Calculated properties

* PoTe (P4/mmm, tetragonal): r2SCAN+rVV10 volume per atom 34 A^3/atom
* SrGaSiH (P3m1, trigonal): r2SCAN meta-GGA volume per atom 19 A^3/atom [experimental value: volume 19.00 Å³/atom (diffraction)]
* BaPtP (P213, cubic): r2SCAN meta-GGA ρ_ph(300 K) along the best-conducting direction (r2SCAN) 136.07 uOhm cm
* Ca3Tl8O4 (P-3m1, trigonal): r2SCAN meta-GGA ρ_calc 9.09 g/cm^3, decomposition energy ΔE_d (compound minus competing phases) 21 meV per atom, crystal binding energy relative to isolated atoms 3.69 eV atom⁻¹, density of states at the Fermi level 0.21 per eV per atom